DFT-HSE06 gives InS (I4/mmm) a computed direct band gap of 1.73 eV. In the lab, InS (Pnnm) shows a smallest direct gap of 2.44 eV (single crystal, 300 K, optical measurements).
DFT-HSE06 predicts that Na3(N3)2F (P-3m1) has a magnetic moment per atom of 0.00 μB per atom.
r²SCAN, Reuss's bound at 300 K gives SrS2 (strontium disulfide) (C2/c) a r2SCAN-calculated K_Reuss at 300 K of 41 GPa.
an independent-particle absorption spectrum (r²SCAN+rVV10, shifted to HSE06's gap) gives LuLi3F6 (R3) (gap: HSE06, wavelength: 589, thickness: 500) a reciprocal dispersive power of 116.7.
r²SCAN+rVV10 gives CrLiS2 (P-3m1) an average volume per atom of 15.5 Å3/atom. In the lab, it shows a volume of 15.57 Å³/atom (diffraction).
DFT-r2SCAN gives SnAuSrLiP (P3m1) a formation enthalpy of -0.57 eV per atom.
DFT-r2SCAN predicts that SnZnPt (F-43m) has a magnetic moment per atom of 0.00 μB per atom.
DFT-r2SCAN predicts that TlLuZrF10 (P21) has an electronic part of the relative permittivity (ε_el) of 2.24, a lowest zone-center optical phonon frequency of 27 cm⁻¹ and a wavenumber of the highest vibrational mode at the Brillouin zone center with TO–LO splitting of 603 cm⁻¹.
vdW-DF3-opt2 gives Th2CSb (R-3m) a D_calc of 10.06 g/cm^3, an energy relative to the most stable decomposition products of 81 meV/atom and a density of states at the Fermi level of 0.82 per eV per atom.
DFT-r2SCAN gives ordered Ba0.75Ca0.25TiO3 (P4mm) a formation enthalpy of -3.40 eV per atom.
DFT-r2SCAN predicts that anatase-type tantalum oxide nitride has an electronic part of the relative permittivity (ε_el) of 6.69, a lowest zone-center optical phonon frequency of 99 cm⁻¹ and a wavenumber of the highest vibrational mode at the Brillouin zone center with TO–LO splitting of 848 cm⁻¹.
a thermal average over PBEsol's bands (fitted to HSE06's) predicts that Cu2CaS2 (P-3m1) has a HSE06 conductivity effective mass of electrons of 0.240 m0.
DFT-r2SCAN gives LuPd2Au (P42/mmc) a ρ_ph(300 K) along the best-conducting direction (r2SCAN) of 13.97 μΩ-cm.
a learned potential, Reuss's bound at 300 K, on a structure that the potential relaxed and DFT didn't gives Zn3Cd8Hg6La2 (R-3m) a K_R (300 K, MLIP) of 66.4 GPa.
DFT-PBEsol predicts that Au2GaAl3 (Pn-3m) has an average volume per atom of 18.1 Å3/atom.
DFT-r2SCAN predicts that B4P4N4Se3 (Cm) has a computed Kane energy parameter of the lowest vertical band-to-band transition of 0.00 eV.